SnGeSi4O12 (C2) | GGA-PBE | ΔHf: -2.23 eV/atom
Hf2GeSiO8 (C2/m) | r²SCAN | ΔHf: -3.01 eV/atom
BeGeAsP (I212121) | PBE+D3 | ΔHf: -0.21 eV/atom
indium monotelluride (InTe) (C2/m) | GGA-PBEsol | ΔHf: -0.27 eV/atom [experimental value: InTe (I4/mcm): formation enthalpy = -71.2 kJ/mol (298.15 K, direct synthesis in a calorimetric bomb)]
FeNiB (Ima2) | GGA-PBEsol | ΔHf: -0.29 eV/atom
HfTiV2O8 (P1) | r²SCAN | ΔHf: -3.11 eV/atom
Sc2Ni2In (P4/mbm) | PET-OMat-S (machine-learned potential) | ΔHf: -0.54 eV/atom
Ag3HgLi12 (Pm-3m) | PW91 | ΔHf: -0.22 eV/atom
CdMgSSe (P3m1) | GGA-PBEsol | ΔHf: -0.93 eV/atom
zinc-blende ZnS (F-43m) | r²SCAN | ΔHf: -1.00 eV/atom [experimental value: formation enthalpy = -203 kJ/mol, or -1.05 eV/atom (β)]
Nb2W2S7Se (Pm) | r²SCAN (remark: doubtful: it includes the strain energy of another functional's geometry) | ΔHf: -0.97 eV/atom
Ga2S2Se (Cc) | GGA-PBEsol | ΔHf: -0.64 eV/atom